Computed values

Calculations on La3 O10 Os2 [C2/m] with DFT (PBE) yield a maximum on-site magnetic moment of 0.19 μ_B, a net magnetization of 0.00 T, an abs((N_↑ − N_↓)/(N_↑ + N_↓)) at EF of 0.0 % and an energy of the lowest non-ferromagnetic order relative to the ferromagnetic state of -1 meV per magnetic atom.

Calculations on Nb3 Ru3 Te8 [R3] with r²SCAN+rVV10 (remark: the magnetic order is undecided) yield a maximum on-site magnetic moment of 0.29 μ_B, a net magnetization of 0.00 T and an abs((N_↑ − N_↓)/(N_↑ + N_↓)) at EF of 0.0 %.

With DFT (r2SCAN), we obtain for Cr1 Li1 O4 [Cmcm] a maximum on-site magnetic moment of 0.45 μ_B, a net magnetization of 0.15 T and an energy of the lowest non-ferromagnetic order relative to the ferromagnetic state of 2 meV per magnetic atom.

Calculations on dimanganese boride (Mn2B) [P-62m] with DFT (r2SCAN) yield a maximum on-site magnetic moment of 2.98 μ_B, a net magnetization of 0.73 T, an abs((N_↑ − N_↓)/(N_↑ + N_↓)) at EF of 51 % and an energy of the lowest non-ferromagnetic order relative to the ferromagnetic state of 65.2 meV per magnetic atom.

With HSE06+D3, we obtain for Cl1 S1 Ti1 [Pmmn] a maximum on-site magnetic moment of 0.75 μ_B and a net magnetization of 0.00 T.

With r²SCAN+U, we obtain for AgFe2O4 [P2/m] a maximum on-site magnetic moment of 3.91 μ_B, a net magnetization of 0.03 T, an abs((N_↑ − N_↓)/(N_↑ + N_↓)) at EF of 49 % and an energy of the lowest non-ferromagnetic order relative to the ferromagnetic state of -54 meV per magnetic atom.

With r²SCAN+U+rVV10, we obtain for Cl6 Fe1 Mn2 [Pbcn] a maximum on-site magnetic moment of 4.47 μ_B, a net magnetization of 0.00 T and an energy of the lowest non-ferromagnetic order relative to the ferromagnetic state of -34 meV per magnetic atom.

With DFT (r2SCAN), we obtain for Cs2CuO3 [C2/c] a maximum on-site magnetic moment of 0.93 μ_B and a net magnetization of 0.24 T.

When MnCr2S4 (Fd-3m) is measured, the ordered moment is 4.7 μB (powder, for Mn, 4.2 K, neutron diffraction) and the saturation moment per atom is 0.171 μB (spinel, 1.5 K, extrapolated to zero field, magnetization). With hybrid DFT (HSE06), we obtain for joegoldsteinite (manganese thiochromite) a maximum on-site magnetic moment of 4.30 μ_B, a net magnetization of 0.98 T and an energy of the lowest non-ferromagnetic order relative to the ferromagnetic state of 5 meV per magnetic atom.

Calculations on Mn1 Na2 O3 [C2/m] with DFT (r2SCAN) yield a maximum on-site magnetic moment of 2.54 μ_B, a net magnetization of 0.00 T and an energy of the lowest non-ferromagnetic order relative to the ferromagnetic state of -25 meV per magnetic atom.

With DFT (r2SCAN), we obtain for B6 Mn1 Nb2 [P6/mmm] a maximum on-site magnetic moment of 2.77 μ_B, a net magnetization of 0.00 T, an abs((N_↑ − N_↓)/(N_↑ + N_↓)) at EF of 0.0 % and an energy of the lowest non-ferromagnetic order relative to the ferromagnetic state of -4 meV per magnetic atom.

Calculations on F7 Ni2 [Imma] with r²SCAN+U yield a maximum on-site magnetic moment of 1.27 μ_B, a net magnetization of 0.11 T, an abs((N_↑ − N_↓)/(N_↑ + N_↓)) at EF of 100 % and an energy of the lowest non-ferromagnetic order relative to the ferromagnetic state of 9 meV per magnetic atom.

With r²SCAN+U, we obtain for LaFe2AsF4 [C2/m] a maximum on-site magnetic moment of 3.20 μ_B, a net magnetization of 0.00 T and an energy of the lowest non-ferromagnetic order relative to the ferromagnetic state of -95.1 meV per magnetic atom.

Calculations on Ba1 Fe2 S3 Se1 [Cm] with DFT (r2SCAN) yield a maximum on-site magnetic moment of 3.18 μ_B and a net magnetization of 0.00 T.

Calculations on B2 HfCo with r²SCAN+rVV10 yield a maximum on-site magnetic moment of 1.42 μ_B, a net magnetization of 0.36 T, an abs((N_↑ − N_↓)/(N_↑ + N_↓)) at EF of 63 % and an energy of the lowest non-ferromagnetic order relative to the ferromagnetic state of 33.5 meV per magnetic atom.

Calculations on Ag1 I3 V1 [R-3] with r²SCAN+rVV10 yield a maximum on-site magnetic moment of 2.67 μ_B, a net magnetization of 0.22 T and an energy of the lowest non-ferromagnetic order relative to the ferromagnetic state of 1 meV per magnetic atom.

Calculations on Cs5 Gd1 S4 [P-4m2] with DFT (PBE) yield a maximum on-site magnetic moment of 6.91 μ_B, a net magnetization of 0.18 T and an energy of the lowest non-ferromagnetic order relative to the ferromagnetic state of 0.0 meV per magnetic atom.

Calculations on MnV3O5 [P-1] with r²SCAN+U yield a maximum on-site magnetic moment of 3.91 μ_B, a net magnetization of 0.00 T, an abs((N_↑ − N_↓)/(N_↑ + N_↓)) at EF of 0.0 % and an energy of the lowest non-ferromagnetic order relative to the ferromagnetic state of -127.1 meV per magnetic atom.

Experiment gives FeF3 (Fd-3m) an ordered moment of 3.32 μB (for Fe, by neutron scattering). Experiment gives FeF3 (R-3c) a saturation magnetisation of 0.00402 T (300 K, weak ferromagnetic moment). Calculations on iron(III) fluoride (FeF3) [P4/mbm] with r²SCAN+U yield a maximum on-site magnetic moment of 4.08 μ_B, a net magnetization of 0.00 T and an energy of the lowest non-ferromagnetic order relative to the ferromagnetic state of -162 meV per magnetic atom.

With r²SCAN+U, we obtain for Ba2CrRuO6 [P63mc] a maximum on-site magnetic moment of 2.23 μ_B, a net magnetization of 0.00 T and an energy of the lowest non-ferromagnetic order relative to the ferromagnetic state of -272 meV per magnetic atom.

With r²SCAN+rVV10, we obtain for Co5 I24 Li10 [P-1] (remark: the magnetic order is undecided) a maximum on-site magnetic moment of 2.51 μ_B and a net magnetization of 0.03 T.

Experimentally, CrS (monoclinic, C2/c) has an ordered moment of 3.4 μB (for Cr, neutron diffraction). With r²SCANh, we obtain for chromium(II) sulfide (CrS) [P4/nmm] a maximum on-site magnetic moment of 3.33 μ_B and a net magnetization of 0.00 T.

With DFT (r2SCAN), we obtain for ScMnGa [P-62m] a maximum on-site magnetic moment of 3.79 μ_B, a net magnetization of 0.00 T, an abs((N_↑ − N_↓)/(N_↑ + N_↓)) at EF of 0.0 % and an energy of the lowest non-ferromagnetic order relative to the ferromagnetic state of -111.8 meV per magnetic atom.

Calculations on Ba2 Co1 O6 Ru1 [P63mc] with DFT (r2SCAN) yield a maximum on-site magnetic moment of 1.44 μ_B, a net magnetization of 0.00 T and an energy of the lowest non-ferromagnetic order relative to the ferromagnetic state of -7 meV per magnetic atom.